At the PBEsol level, cobalt vanadium silicide (Co2VSi6) (#164) (remark: doubtful: it includes the strain energy of another functional's geometry) shows a formation energy from the elements of -0.4 eV atom⁻¹.

According to PBEsol, intermetallic W4Re (#166) has a ρ of 19.75 g cm⁻³, a ⟨d_NN⟩ of 2.713 Å, a lattice constant a of 4.443 Å, a c lattice constant of 13.60 Å and a mean bond length between the Re site and its 8 nearest neighbours of 2.725 Å.

At the HSE06@PBE level, Li4H3O3I (#11) shows a calculated lowest direct band-gap energy E_dir of 5.470 eV.

According to rev-vdW-DF2, intermetallic RbYAl8 (#12) (remark: doubtful) has an electronic density of states near the Fermi level (within about 0.2 eV) of 0.264 states/eV per atom.

At the HSE06@PBE level, Sn2Ge3SiN8 (#8) (+1.5% equibiaxial strain in (001), other strain components zero) shows a calculated band gap E_g of 2.1 eV.

According to PBEsol, rammelsbergite (NiAs2) has an average volume per atom of 16 Å^3/atom. In the lab, NiAs2 (Pnnm) shows a volume of 16.29 Å³/atom (diffraction).

At the SevenNet-l3i5 (machine-learned potential) level, lanthanum palladium oxide (La4Pd3O10) (#139) shows an average volume per atom of 14 Å^3/atom.

At the MACE-MPA-0 (machine-learned potential) level, hafnium tantalum tungsten carbide (HfTa2WC4) (#160) shows a single-crystal elastic constant C44 of 232.9 GPa, a polycrystalline Poisson's ratio ν (Hill average) of 0.268, a longitudinal wave velocity of the polycrystalline aggregate of 6.616 km/s, a transverse elastic wave velocity in the polycrystal of 3.726 km/s and a Debye temperature Θ_D from the average sound velocity of 551.4 K.

At the LDA+SOC level, Pb (#225) shows a calculated band gap E_g of 0.0 eV. In the lab, Pb (Fm-3m) shows a band gap of 0 eV (a metal, no gap).

At the PBEsol level, indium aluminum oxide (InAlO3) (#194) shows an average volume per atom of 11 Å^3/atom.

At the PBE+U level, silver iron oxide (Ag4FeO3) (#9) shows a formation energy from the elements of -0.5 eV atom⁻¹.

At the PBEsol level, lead manganese sulfide (Pb2MnS3) (#12) ((100) biaxial strain, ε = -0.8%) shows a magnetic moment of 0.0 Bohr magnetons per atom.

According to r²SCAN, ferroelectric CsH2PO4 ((001) biaxial strain, ε = -0.8%) has an energy difference ΔE with respect to the unstrained lattice of 0.367 meV per atom and an average in-plane stress (tensile positive) of -0.521 GPa.

At the SevenNet-l3i5 (machine-learned potential) level, ruthenium cobalt silicide (RuCoSi4) (#166) (remark: without LO-TO splitting) shows a highest optical phonon frequency at Γ of 421 cm⁻¹.

At the optB88-vdW level, LiInTe2 (R3m) (+2% biaxial strain in the (0001) plane, other dimensions held) shows a calculated band gap E_g of 0.0 eV. Measurements on unstrained LiInTe2 (tetragonal, I-42d) find a band gap of 1.5 eV (direct).

At the PBE level, galena (PbS) (#225) ((001) biaxial strain, ε = +1.5%) (remark: doubtful; without LO-TO splitting) shows a highest optical phonon frequency at Γ of 54 cm⁻¹. As measured, unstrained PbS (Fm-3m) has a highest zone-centre phonon of 65 cm⁻¹ (at 300 K).

At the PBEsol level, Cs2GeI6 (#225) shows a lowest zone-center optical phonon frequency (negative if imaginary) of 22.09 cm⁻¹.

At the PET-OMat-S (machine-learned potential) level, CoPd3 (P63/mmc) shows an average volume per atom of 14 Å^3/atom.

According to LDA, intermetallic Pt2CuAl (#123) (+3.6% axial strain along [001] at fixed cross-section) has a lowest zone-center optical phonon frequency (negative if imaginary) of 84.56 cm⁻¹.

At the WC level, CdAs2O6 (P-31m) (remark: doubtful) shows a m_h* (harmonic average over directions) of 2.619 m_0.

At the WC level, face-centered cubic Ag shows an electronic density of states near the Fermi level (within about 0.2 eV) of 0.276 states/eV per atom, an average Fermi velocity of 13.84 10⁵ m/s, a ħω_p (directional average) of 8.945 eV and an orientationally averaged ρλ figure of merit of 8.703 10⁻¹⁶ Ω m². Experiment gives Ag (Fm-3m) a plasma energy of 9.2 eV (Drude fit with constant interband permittivity).

At the PET-MAD-S 1.6 (machine-learned potential) level, MgAg2GeTe4 (I-4) shows an average volume per atom of 32 Å^3/atom.

At the SevenNet-0 (machine-learned potential) level, ruthenium nickel silicide (RuNiSi4) (#123) (remark: without LO-TO splitting) shows a highest optical phonon frequency at Γ of 305 cm⁻¹.

At the SevenNet-l3i5+D3(BJ) (machine-learned potential) level, vacancy-ordered double perovskite Rb2SnBr6 (Fm-3m) shows an average volume per atom of 34 Å^3/atom.

At the PBEsol level, iron lithium selenide (Fe3Li3Se4) (#8) ((001) biaxial strain, ε = -4.5%) shows an out-of-plane strain ε_⊥ for the (001) orientation of 6.779 %.

At the r²SCAN level, intermetallic Ti3Cu2Al2 (#107) shows an average volume per atom of 15 Å^3/atom.

According to TPSS, molybdenum palladium germanide (MoPdGe) (#129) has a calculated band gap E_g of 0.0 eV.

At the PBE level, intermetallic InIr (#221) shows an average volume per atom of 17 Å^3/atom.

At the PET-MAD-S 1.6 (machine-learned potential) level, B2 RuAl shows an average volume per atom of 13 Å^3/atom. In experiments on it, the volume is 13.39 Å³/atom (diffraction).

At the SevenNet-0 (machine-learned potential) level, barium hafnium titanium oxide (Ba3HfTi2O9) (#25) (+1.6% axial strain along [010] at fixed cross-section) shows an energy difference ΔE with respect to the unstrained lattice of 2.850 meV per atom and a tension-positive uniaxial stress of 3.977 GPa.

According to PBE0, cubic perovskite TaKO3 ((001) biaxial strain, ε = -2%) has a calculated band gap E_g of 4.2 eV. Experimentally, TaKO3 (Pm-3m) has a band gap of 3.6 eV (n-type).

According to LDA, ordered InCl0.5I0.5 (#38) ((001) biaxial strain, ε = +2.4%) (remark: doubtful: the k-points may have missed a band edge, or a crossing of bands) has an electron band mass of 0.31 m_0.